DFT results

DFT (r2SCAN) predicts that Ta3Pd2 (I4/mmm) has a mean atomic volume of 16.7 Å³/atom.
DFT (r2SCAN) gives Ba3Pd2P4 (C2/m) a mean atomic volume of 24.0 Å³/atom.
rVV10 predicts that CH6N4O4 (P21/c) (at 4 GPa) has a mean atomic volume of 7.7 Å³/atom. Experimentally, CH6N4O4 (P21/c) at ambient pressure has a volume of 9.09 Å³/atom (296 K, diffraction).
MEAM (force field) gives PtCu3 (Pm-3m) ([110] axis strained uniaxially by -3%) a mean atomic volume of 12.6 Å³/atom.
DFT-PBEsol predicts that InGa6N5As2 (R3m) has a mean atomic volume of 14.7 Å³/atom.
PET-MAD-S 1.6 (machine-learned potential) predicts that LiCd2AlSe4 (I-4) has a mean atomic volume of 25.6 Å³/atom.
DFT (r2SCAN) predicts that Cr2Se3 (P-31c) has a mean atomic volume of 20.4 Å³/atom. As measured, Cr2Se3 (R-3) has a volume of 19.49 Å³/atom (diffraction).
DFT-PBEsol gives Sc2ZrPd (P4/mmm) (+0.5% isotropic strain within the (001) plane) a mean atomic volume of 20.0 Å³/atom.
r2SCAN+rVV10 gives MgAl2S4 (R-3m) a mean atomic volume of 20.4 Å³/atom. Experimentally, MgAl2S4 (Pnma) has a volume of 19.10 Å³/atom (diffraction).
MS2 predicts that cubic BaPbO3 (Pm-3m) has a mean atomic volume of 16.0 Å³/atom. As measured, BaPbO3 (C2/m) has a volume of 15.47 Å³/atom (diffraction).
PET-OMAD-S (machine-learned potential) predicts that InGa4Al2Sb7 (R3m) has a mean atomic volume of 29.5 Å³/atom.
HSE06+D3 gives C3Cl3N3 (C2/c) (at 4 GPa) a mean atomic volume of 14.5 Å³/atom. Measurements on C3Cl3N3 (Pmmn) at ambient pressure find a volume of 21.63 Å³/atom (diffraction).
r2SCAN+D3(BJ) gives W2VSnS8 (Imm2) (-2.25% isotropic strain within the (010) plane) a mean atomic volume of 18.3 Å³/atom.
EAM (force field) predicts that Fe6CoNi (P-6m2) has a mean atomic volume of 11.6 Å³/atom.
r2SCAN+rVV10 gives CMn2 (P-3m1) a mean atomic volume of 10.3 Å³/atom.
AM05 gives ordered SnS0.75Te0.25 (Amm2) (+0.8% isotropic strain within the (100) plane) a mean atomic volume of 26.5 Å³/atom.
DFT (r2SCAN) predicts that Sn3CdS4 (Pm-3m) (-1.6% isotropic strain within the (001) plane) has a mean atomic volume of 22.8 Å³/atom.
DFT (r2SCAN) gives SnAsTe3 (P21/m) a mean atomic volume of 32.2 Å³/atom.
DFT-PBEsol gives A15 Nb3Sn (-3% isotropic strain within the (110) plane) a mean atomic volume of 17.7 Å³/atom. Experiment gives unstrained Nb3Sn (Pm-3n) a volume of 18.64 Å³/atom (diffraction).
PET-OMat-S (machine-learned potential) gives Mn4Co8ZnIn3 (Pm-3m) (+0.5% isotropic strain within the (110) plane) a mean atomic volume of 12.9 Å³/atom.
DFT-PBEsol predicts that Zr3O (R-3c) (+0.75% uniaxial strain along [11-20]) has a mean atomic volume of 17.5 Å³/atom. Experiment gives unstrained Zr3O (R-3c) a volume of 17.83 Å³/atom (diffraction).
DFT (r2SCAN) predicts that Sc4C3P (R-3m) has a mean atomic volume of 14.2 Å³/atom.
DFT-PBEsol predicts that YScNb3C4 (Cm) (-1.2% isotropic strain within the (001) plane) has a mean atomic volume of 13.0 Å³/atom.
MS-PBEl gives Fe2NiAlC (P4/mmm) a mean atomic volume of 10.5 Å³/atom.